When tetragonal Mo8Ta (space group I4/mmm) (strained +0.75% in shear between [001] and [100]) is calculated with EAM (force field), the energy difference ΔE with respect to the unstrained lattice is 0.307 meV/atom and the shear stress τ is 0.829 GPa.
We ran HSE06 on orthorhombic TaSiC2 (space group Pmn2_1) and found that its DOS within ~0.2 eV of EF is 0.236 states/eV per atom.
When orthorhombic AuPtRhMn (space group Pmmm) is calculated with PET-OMat-S (machine-learned potential), the θD from the mean sound velocity is 284.1 K.
When Cs2Li3I5 (space group C2/m) is calculated with r2SCAN, the calculated direct gap Eg,dir is 4.567 eV.
We ran r2SCAN on rhombohedral NiO (space group R-3m) (uniaxial [1-100] strain of -3%) and found that its highest Gamma-point phonon wavenumber of the calculated cell is 525.8 cm^-1, its max. atomic spin moment ms is 1.586 Bohr magnetons, its energy difference ΔE with respect to the unstrained lattice is 6.177 meV/atom and its uniaxial stress (tension positive) is -7.246 GPa. Experimentally, unstrained NiO (rhombohedral, R-3m) has an ordered moment of 2 μB (for Ni, neutron diffraction).
We ran r2SCAN+SOC on orthorhombic Al7Cu (space group Pmmm) and found that its atomic volume is 15.3 Å³ per atom.
When hexagonal AlPtCa (space group P-62m) is calculated with HSE12s, the calculated bandgap energy is 0.00 eV.
We ran SevenNet-l3i5 (machine-learned potential) on tetragonal AlHg2AgSe4 (space group I-42m) and found that its atomic volume is 28.1 Å³ per atom.
We ran WC on SrZnCdF6 (space group P312) and found that its atomic volume is 15.4 Å³ per atom.
When In4TeSe2S (space group Cm) (-4.5% biaxial strain in the (100) plane, other dimensions held) is calculated with rVV10 (remark: without LO-TO splitting), the highest optical phonon frequency at Γ is 273 cm^-1.
When Sn3As4 (space group P-43m) is calculated with HSE06, the calculated direct gap Eg,dir is 1.127 eV.
We ran HSE06 on hexagonal YRbS2 (space group P6_3/mmc) (ε_biax = +0.75% in the (10-10) plane) and found that its calculated bandgap energy is 3.33 eV. In experiments on YRbS2 (R-3m), the band gap is 4.04 eV (doped, band edge in photoluminescence excitation).
We ran r2SCAN on Na2PbBr4 (space group Cmmm) and found that its static dielectric constant ε0 is 9.5.
When NaAlO2 (space group I-42d) is calculated with r2SCAN, the lowest q = 0 optical phonon frequency ν_opt (minus sign if imaginary) is 144.9 cm^-1, the ⟨ε∞⟩ is 2.522, the long-wavelength refractive index n∞ averaged over polarisation directions is 1.588 and the extraordinary minus ordinary refractive index is 0.026. When NaAlO2 (Pna21) is measured, the refractive index is 1.566 (at 589 nm).
We ran HSE06 on monoclinic ZnCu2SiSeSTe2 (space group Cm) and found that its enthalpy of formation is -0.42 eV per atom.
When cubic MnHfBa2O6 (space group Fm-3m) is calculated with PET-OMat-S (machine-learned potential) (remark: not the ground state), the lowest q = 0 optical phonon frequency ν_opt (minus sign if imaginary) is 126.6 cm^-1.
We ran PBEsol on orthorhombic YScN2 (space group Cmmm) and found that its atomic volume is 12.8 Å³ per atom.
We ran r2SCAN+D4 on triclinic CaBr2Cl2 (space group P-1) and found that its orientationally averaged effective hole mass (harmonic average) is 1.743 m_0.
When orthorhombic RbIO3 (space group Pmn2_1) is calculated with DSH, the calculated direct gap Eg,dir is 4.484 eV and the median of the energy distribution of optical transitions is 9.360 eV. Experiment gives RbIO3 (R3m) an optical gap of 4.0 eV (at an unstated temperature).
We ran LDA on trigonal Ba2SCl2 (space group P-3m1) (remark: doubtful) and found that its orientationally averaged effective hole mass (harmonic average) is 2.427 m_0.
When NbIr (space group P4/mmm) (+1.6% biaxial strain in the (110) plane, other dimensions held) is calculated with r2SCAN+SOC, the DOS within ~0.2 eV of EF is 0.831 states/eV per atom and the mean Fermi speed is 5.889 10⁵ m/s.
We ran r2SCAN on trigonal PbMg2S3 (space group P-3m1) (ε_biax = -1% in the (0001) plane) and found that its energy difference ΔE with respect to the unstrained lattice is 1.779 meV/atom and its average of the two in-plane principal stresses (tension taken as positive) is -1.358 GPa.
We ran PET-MAD-S 1.6 (machine-learned potential) on tetragonal AlRh2Nb (space group P4/mmm) and found that its enthalpy of formation is -0.79 eV per atom.
We ran PBEsol on Pb2HgSn3Se6 (space group C2/m) (-1% uniaxial strain along [010]) and found that its atomic volume is 26.5 Å³ per atom.
When orthorhombic Al2InN3 (space group Imm2) (ε_biax = -0.5% in the (010) plane) is calculated with HSE06, the calculated bandgap energy is 2.95 eV.
When tetragonal HgLuYO2 (space group I4mm) is calculated with PBEsol, the DOS within ~0.2 eV of EF is 0.221 states/eV per atom, the GH is 38.48 GPa, the VRH-averaged elastic modulus E is 100.2 GPa, the elastic stiffness c11 is 155.9 GPa, the elastic stiffness c12 is 78.16 GPa and the elastic stiffness c13 is 51.35 GPa.
We ran r2SCAN on epsilon-TiO (remark: without LO-TO splitting) and found that its highest optical phonon frequency at Γ is 590 cm^-1.
When triclinic SnIn2Se5 (space group P1) is calculated with PBEsol, the lowest q = 0 optical phonon frequency ν_opt (minus sign if imaginary) is 32.73 cm^-1.
We ran r2SCAN on ZnPd2Cu (space group Fm-3m) (on the lattice of MgPd2Cu) (remark: without LO-TO splitting) and found that its highest optical phonon frequency at Γ is 186 cm^-1.
We ran SevenNet-l3i5 (machine-learned potential) on orthorhombic Hg3S2Se (space group Cmc2_1) and found that its B0 is 47 GPa.
When orthorhombic Mg4S2SeTe (space group Amm2) is calculated with MS-PBEl, the enthalpy of formation is -1.26 eV per atom.
When cubic PtMo2Ti (space group F-43m) is calculated with PBEsol, the elastic stiffness c44 is 87.81 GPa, the Drude plasma energy ħω_p averaged over directions is 4.687 eV, the ρ0λ averaged over transport directions is 6.867 10⁻¹⁶ Ω m², the Poisson's ratio (Voigt–Reuss–Hill average) is 0.389, the longitudinal sound speed in the polycrystalline material is 5.191 km/s and the polycrystalline shear wave velocity is 2.216 km/s.